At the MACE-MPA-0 (machine-learned potential) level, Sn<sub>2</sub>AsTe (R-3m, no. 166) shows an elastic constant C44 of 33.96 GPa, a Poisson's ratio (Hill average) of 0.288, a longitudinal speed of sound in a polycrystal of 3.508 km/s, a transverse speed of sound in a polycrystal of 1.914 km/s and an elastic Debye temperature of 209.4 K.

At the DFT (PBEsol) level, MgRhGa (P-62m, no. 189) shows a lowest optical phonon at the zone centre (negative if imaginary) of 77.95 cm⁻¹.

At the DFT (r2SCAN) level, Sn<sub>3</sub>Ge<sub>5</sub> (P-4m2, no. 115) (+1.5% biaxial strain in the (110) plane, other dimensions held) shows a mean distance to the nearest neighbour of 2.619 Å, a shortest distance from Ge to its first shell of neighbours of 2.551 Å and a longest distance from Ge to its first shell of neighbours of 2.664 Å.

According to DFT (r2SCAN), GeSiO4 (C2221) has a volume of 14 Å³ per atom.

According to DFT (r2SCAN), LiAlPb2O6 (R3) has a mean electronic relative permittivity of 5.340 and a long-wavelength refractive index (mean over directions) of 2.311.

According to r2SCAN+SOC, Sr2FeCuO6 (R-3) has a density of states within about 0.2 eV of the Fermi level of 0.425 states/eV per atom, a largest spin moment on one atom of 2.668 μB and a largest orbital moment on one atom, in size of 0.043 μB.

According to PET-OMAD-S (machine-learned potential), Hf3SiO8 (P-43m) has a bulk modulus of 244 GPa.

According to DFT (PBEsol), PbBe<sub>4</sub>SSe<sub>4</sub> (I-4m2, no. 119) (remark: without LO-TO splitting) has a highest zone-center phonon frequency of 577 cm⁻¹.

According to DFT (PBEsol), MoTiSiGe<sub>3</sub> (C2, no. 5) (-2.25% biaxial strain in the (010) plane) (remark: without LO-TO splitting) has a highest zone-center phonon frequency of 396 cm⁻¹.

According to DFT (r2SCAN), MnPt5 (P4/mmm) (remark: not the ground state) has a calculated band gap of 0.0 eV.

At the DFT (r2SCAN) level, TaPt (Pmma) (+2% uniaxial strain along [001], other dimensions held) shows a density of states within about 0.2 eV of the Fermi level of 0.805 states/eV per atom, a mean Fermi velocity of 3.897 10⁵ m/s, an energy relative to the unstrained cell of 8.570 meV/atom and a uniaxial stress, positive in tension of 8.129 GPa.

At the DFT (r2SCAN) level, SnGeSi4 (Imm2) (at 1 GPa) shows a longest distance from Si to its first shell of neighbours of 2.545 Å and a change in volume of -1.205 %.

At the DFT (r2SCAN) level, Fe<sub>2</sub>CoGe (P4/mmm, no. 123) (remark: doubtful) shows a volume of 12 Å³ per atom.

According to DFT (r2SCAN), Ca<sub>2</sub>Ag<sub>3</sub>Au (R-3m, no. 166) (on the lattice of Ca2Pd3Au) has a mean distance to the nearest neighbour of 2.882 Å and a mean distance from the Ag site to its 6 nearest neighbours of 2.741 Å.

According to PET-MAD-S 1.6+D3(BJ) (machine-learned potential), Bi<sub>3</sub>InS<sub>6</sub> (R3m, no. 160) (+3% biaxial strain in the (0001) plane) has a volume of 26 Å³ per atom.

According to vdW-DF, Pb<sub>3</sub>HgS<sub>4</sub> (P4/mmm, no. 123) has a volume of 28 Å³ per atom.

At the DFT (PBEsol) level, Al<sub>2</sub>PSb (R3m, no. 160) (remark: without LO-TO splitting) shows a highest zone-center phonon frequency of 414 cm⁻¹.

According to DFT-LDA, Ge<sub>2</sub>Te<sub>3</sub> (R-3m, no. 166) has a density of states within about 0.2 eV of the Fermi level of 0.561 states/eV per atom.

At the DFT (r2SCAN) level, KNaHgF<sub>6</sub> (P312, no. 149) (remark: doubtful: differences from other cells or methods may come from unequal k-meshes, smearings or other settings) shows a lowest optical phonon at the zone centre (negative if imaginary) of 45.55 cm⁻¹.

At the r2SCAN+D3(BJ) level, Ti6Hf2NbIn3 (Cmmm) shows a volume of 19 Å³ per atom.

According to DFT (PBEsol), ScNb<sub>2</sub>B<sub>4</sub> (Immm, no. 71) has a resistivity at 300 K of 10 μΩ cm.

According to hybrid DFT (HSE06), KLiO (Cmce, no. 64) has a formation energy of -1.4 eV per atom.

At the GW (G₀W₀@r2SCAN) level, MgSiO<sub>3</sub> (Ibam, no. 72) shows a calculated smallest direct gap of 7.825 eV. When MgSiO3 (enstatite, Pbca) is measured, the band gap is 8.8 eV (300 K, normal-incidence specular reflectance).

According to rigid-ion Morse (force field), B1 CaO (-3% uniaxial strain along [110]) has a volume of 13 Å³ per atom. In experiments on unstrained CaO (Fm-3m), the volume is 13.94 Å³/atom (298 K, diffraction).

According to DFT-LDA, V<sub>2</sub>Se<sub>3</sub>Te (P-6m2, no. 187) has a density of states within about 0.4 eV of the Fermi level of 0.723 states/eV per atom, a spin polarisation near the Fermi level of -11.70 % and a largest spin moment on one atom of 0.683 μB.

At the HLE17 level, CsCl-type CoFe shows a net magnetic moment of 2.3 μB per atom. Experiment gives it a saturation moment per atom of 2.42 μB (magnetization).

According to DFT (PBEsol), Sn<sub>6</sub>SiO<sub>8</sub> (F-43m, no. 216) has a lowest optical phonon at the zone centre (negative if imaginary) of -53.17 cm⁻¹, a mean electronic relative permittivity of 5.743, an onset of strong absorption (10 per μm) of 2.743 eV, a reflectance at 589 nm of 23.36 %, a refractive index at 589 nm of 2.847 and an extinction coefficient at 589 nm of 0.245.

According to PET-OMat-S (machine-learned potential), w-BN (P63mc) (+2.25% shear strain between [11-20] and [1-100]) has an energy relative to the unstrained cell of 3.538 meV/atom and a shear stress of 8.535 GPa.

According to DFT (r2SCAN), Ru (Pm-3n, no. 223) has a volume of 14 Å³ per atom. As measured, Ru (P63/mmc) has a volume of 13.57 Å³/atom (diffraction).

According to PBEsol+D3, BaGeF<sub>4</sub> (Amm2, no. 38) has a formation energy of -3.1 eV per atom.

At the DFT (r2SCAN) level, Rb<sub>4</sub>AgH<sub>5</sub> (R-3m, no. 166) (on the lattice of Rb4KH5) (remark: without LO-TO splitting) shows a highest zone-center phonon frequency of 712 cm⁻¹.

According to DFT (r2SCAN), Mo2Cu3Ni (P-6m2) has a density of states within about 0.2 eV of the Fermi level of 0.741 states/eV per atom, a shear modulus (Hill average) of 43.75 GPa, a Young's modulus (Hill average) of 122.3 GPa, an elastic constant C11 of 275.5 GPa, an elastic constant C12 of 235.4 GPa and an elastic constant C13 of 111.7 GPa.